Formula; Symmetry; System; Functional; Computed electronic band gap [eV]; lab value
Al3LaNi; I-4m2; at the lattice parameters of LaNiGa3; PBEsol; 0.00; -
Ag2KO4Rb; Amm2; external pressure of 7.5 GPa; PBEsol; 0.77; -
BrCl3I8; P1; -; HSE06+D3(BJ); 2.37; -
β-NaFeO2-type magnesium silicon nitride; -; +1.6% (001) biaxial strain; HSE06; 5.26; unstrained MgSiN2 (wurtzite-type superstructure, orthorhombic, Pna21): band gap = 5.6 eV (powder, X-ray absorption and emission spectroscopy)
FeNb2O9Sr3; P-3m1; -; vdW-DF; 0.00; -
Ag2BeGeS4; I-4; -; r2SCAN0+SOC; 3.62; -
AuH4WNS4; I-4; on the lattice of AgH4WNS4; HSE06+D3(BJ); 2.24; -
AgSiY2; Fm-3m; -; PBEsol; 0.00; -
As3BGaIn; Cm; -; CAM-B3LYP; 3.31; -
SnGe2Si5; R3m; -; HISS; 0.85; -
LaNiO2; P4/mmm; -3% biaxial strain parallel to (100), zero out-of-plane strain; PBEsol; 0.00; -
RuNO2F6; Cmmm; at 6 GPa; optB88-vdW; 0.91; -